Calculated properties

formula, space group, case, method, remark, result, measured
Ca4Nb2O9, P-3m1, -, SCAN, doubtful: it includes the strain energy of another functional's geometry, ΔHf -3.05 eV per atom, -
nickel(II) selenide (NiSe), F4̄3m, -, AM05, -, V/N 18.6 A^3/atom, NiSe (P63/mmc): volume = 15.55 Å³/atom (diffraction)
cubic VFeSb, -, lattice fixed to that of NbFeSb, PBE+U, doubtful, bulk elastic modulus 115 GPa, -
Sn₂NBr, -, "2D sheet, uniaxial ΔL/L0 = +0.8% along the in-plane direction orthogonal to a shortest lattice vector", WC, -, E_vac − E_CBM 4.92 eV, -
Ca5OS4, I4/mmm, -, SCAN, doubtful: it includes the strain energy of another functional's geometry, ΔHf -2.51 eV per atom, -
orthorhombic zinc silicon nitride, -, -2% uniaxial strain parallel to [001], DFT-LDA, -, V/N 9.9 A^3/atom, -
GaAl6P7, Cm, "-3% biaxial strain in the (010) plane, other dimensions held", PBE0, -, calculated energy band gap 2.60 eV, -
Hf2NbO6, P-3m1, -, SevenNet-l3i5 (machine-learned potential), without LO-TO splitting, maximum zone-center phonon frequency (no LO-TO splitting) 559 1/cm, -
CaCdS₂O₈, Amm2, -, SevenNet-l3i5 (machine-learned potential), -, V/N 13.0 A^3/atom, -
ZnSnS₂, Pm, -, MACE-MPA-0 (machine-learned potential), without LO-TO splitting, maximum zone-center phonon frequency (no LO-TO splitting) 282 1/cm, -
B₄N₃P, Imm2, -, GFN1-xTB (tight binding), -, lowest zone-center optical phonon frequency (negative if imaginary) -321.6 1/cm, -
ordered Sb₂Se₀.₅Te₂.₅, P1, "(010) biaxial strain, ε∥ = +1%, ε⊥ = 0", hybrid DFT (HSE06), -, calculated energy band gap 0.43 eV, -
TiSnF₈, -, "2D sheet, under an in-plane biaxial strain of +2%", optB86b-vdW, -, ionization potential (IP) 10.84 eV, -
Cd5S3Se2, Cm, -3% biaxial strain in the (001) plane, DFT (PBE), -, cell parameter a 13.73 Å; unit-cell parameter b 4.138 Å; lattice constant c 10.54 Å; calculated density 5.068 g/cm^3; average nearest-neighbour interatomic distance 2.569 Å; shortest center-to-vertex distance in the Cd coordination polyhedron 2.542 Å, -
nickel monosilicide (NiSi), Pmmn, -4.5% uniaxial strain parallel to [001], DFT (r2SCAN), -, lowest zone-center optical phonon frequency (negative if imaginary) 197.5 1/cm, -
SrAl2TiO6, R32, -, rigid-ion Morse (force field), -, V/N 10.6 A^3/atom, -